r2SCAN+U predicts that zinc nickel oxide (ZnNiO₂) [C2/m] has a bulk modulus B of 202 GPa. r2SCAN+U predicts that manganese hafnium oxide (MnHfO₃) [R3c] has a bulk modulus B of 186 GPa. r2SCAN gives protactinium copper carbide (Pa₂CuC₂) [I4/mmm] a bulk modulus B of 158 GPa. r2SCAN gives Ti₂B₂C [P6₃/mmc] a bulk modulus B of 255 GPa. r2SCAN gives the Fe-Al compound Fe₇Al [Im3̄m] a bulk modulus B of 173 GPa. r2SCAN predicts that the Mn-Rh-Al compound MnRhAl₂ [I4/mmm] has a bulk modulus B of 142 GPa. r2SCAN gives NaCuSn2F10·2H2O [P1] a bulk modulus B of 19 GPa. r2SCAN predicts that Mn2VGe [Fm-3m] has a bulk modulus B of 109 GPa. r2SCAN gives lithium nickel oxide (Li₁₁Ni₁₃O₃₂) [R32] a bulk modulus B of 128 GPa. r2SCAN predicts that iron aluminum silicide (Fe₂Al₇Si₂) [P2₁/c] has a bulk modulus B of 125 GPa. r2SCAN predicts that the Hf-Ta-Fe compound HfTaFe₆ [P6̄m2] has a bulk modulus B of 178 GPa. In experiments on ZrN (Fm-3m), the bulk modulus is 216 GPa (single crystal, from measured single-crystal elastic constants). r2SCAN gives cubic zirconium(III) nitride a bulk modulus B of 264 GPa. PBEsol predicts that rock-salt yttrium monoarsenide [Fm3̄m] has a bulk modulus B of 83 GPa. r2SCAN predicts that chromium monogermanide [P2₁3] has a bulk modulus B of 75 GPa. Experiment gives AgInSe2 (chalcopyrite, I-42d) a bulk modulus of 42 GPa. r2SCAN+rVV10 gives AISe [R3̄m] a bulk modulus B of 72 GPa. r2SCAN+U+rVV10 predicts that iron indium gallium oxide (Fe₂In₃GaO₉) [Cmcm] has a bulk modulus B of 196 GPa. r2SCAN gives LiTiO2 [I41/amd] a bulk modulus B of 174 GPa. r2SCAN gives titanium ruthenium osmium antimonide (Ti₇Ru₆Os₃Sb₄) [R3m] a bulk modulus B of 209 GPa. r2SCAN+U gives yttrium tungsten oxide (YWO₄) [P2₁/m] a bulk modulus B of 115 GPa. r2SCAN+U predicts that strontium copper technetium oxide (Sr₃Cu₂Tc₃O₁₀) [P1] has a bulk modulus B of 172 GPa. r2SCAN predicts that Ca2LuY2Co5C5 [P42/mmc] has a bulk modulus B of 114 GPa. r2SCAN gives iridium tantalum oxide (Ir₃TaO₈) [Immm] a bulk modulus B of 283 GPa. r2SCAN gives Fe4PS7 [R3] a bulk modulus B of 150 GPa. When GeSe (Pnma) is measured, the bulk modulus is 37.9 GPa. r2SCAN predicts that germanium(II) selenide [P2₁3] has a bulk modulus B of 15 GPa. r2SCAN gives Mg3GaN3 [C2/m] a bulk modulus B of 134 GPa. r2SCAN gives NaTiSe2 [R-3m] a bulk modulus B of 52 GPa. r2SCAN gives calcium iron copper arsenide (CaFeCuAs₂) [P3m1] a bulk modulus B of 70 GPa. r2SCAN gives Sc16RhGa6Al9 [Fm-3m] a bulk modulus B of 85 GPa. r2SCAN predicts that hafnium technetium antimonide (HfTcSb) [F4̄3m] has a bulk modulus B of 143 GPa. r2SCAN+U gives magnesium manganese vanadium oxide (Mg₇Mn₅V₄O₁₆) [R3m] a bulk modulus B of 168 GPa. r2SCAN predicts that thorium manganese aluminum germanide (ThMnAlGe) [Cmcm] has a bulk modulus B of 93 GPa. r2SCAN gives strontium platinum arsenide (SrPtAs) [P6₃/mmc] a bulk modulus B of 81 GPa.